FeTa (No. 221) was studied in LDA, where its orbital moment of the most magnetic element equals 0.040 μB.
The (110) surface of La2ScZn (P4mm) (7.5 Å film) was studied in SevenNet-l3i5 (machine-learned potential), where its surface energy equals 0.56 J/m².
When MgO (Fm-3m) is measured, the formation enthalpy is -601.6 kJ/mol. Within BLYP, MgO (magnesium oxide) (No. 186) is found to have a formation energy of -2.86 eV per atom.
Measurements on undoped Ag2Te3Mo3O16 (C2) find a band gap of 2.85 eV. A neutral O vacancy (site 3 of 8) in Ag2Te3Mo3O16 (C2) (24-atom cell) was studied in r2SCAN, where its calculated widest gap near the Fermi level equals 0.969 eV and its calculated gap between filled and empty levels equals 0.893 eV.
Within r2SCAN, the (001) surface of Ta2TiO6 (P42/mnm) (4.4 Å film) is found to have a calculated smallest direct gap of 1.583 eV.
Within r2SCAN, In substituting for Pd (next to 4 Pd, 3 Zn and 4 Zr) in Zr2Pd4ZnAl (P-3m1) (1 in 16) is found to have a density of states within about 0.4 eV of the Fermi level of 0.530 states/eV per atom.
Within PBEsol, CsPbAs (R3m) (remark: doubtful: it relaxed to a cell whose proportions differ from the given one's by over 8%; without LO-TO splitting) is found to have a highest zone-center phonon frequency of 171 cm⁻¹.
Within PBEsol, iridium-site ruthenium in Ba2Ir2BSn2 (No. 12) (site fraction 1/8) is found to have a substitution energy of 0.71 eV.
The neutral aluminum vacancy (site 1 of 2) in Al4GaSe7 (No. 31) (24 atoms per supercell, pure elements as reference) was studied in r2SCAN+SOC (remark: doubtful: it includes the strain energy of another functional's geometry), where its formation energy equals 3.09 eV.
Ga2Ni2Sr (No. 139) was studied in r2SCAN, where its volume equals 18.2 Å³ per atom.
Within MS1, the neutral tellurium vacancy (site 3 of 3) in ZnHg4Se2Te3 (No. 8) (30-atom simulation cell) is found to have a calculated gap between filled and empty levels of 0.000 eV.
Within PBEsol+DMFT, the (110) Ni8Ir2Fe surface (No. 12) (3.4-Å-thick slab) is found to have a largest lasting moment of a d shell in the paramagnet of 2.795 μB and a largest instantaneous moment of a d shell of 2.920 μB.
Within HSE06, germanium-site aluminum in a sheet of GeS (germanium monosulfide) (site fraction 1/16) (remark: doubtful) is found to have an electron affinity of 4.00 eV.
Within r2SCAN, the (100) Rb2HOBr surface (No. 11) (13.1-Å-thick slab) is found to have a surface energy of 0.19 J/m².
Within r2SCAN, the (11-20) Al2MnMo3C2 surface (No. 156) (5.9-Å-thick slab) (remark: doubtful) is found to have a surface energy of 2.44 J/m².
A (0001) film of Pt2Cu (about 13 Å thick) was studied in HSE06, where its work function equals 5.75 eV.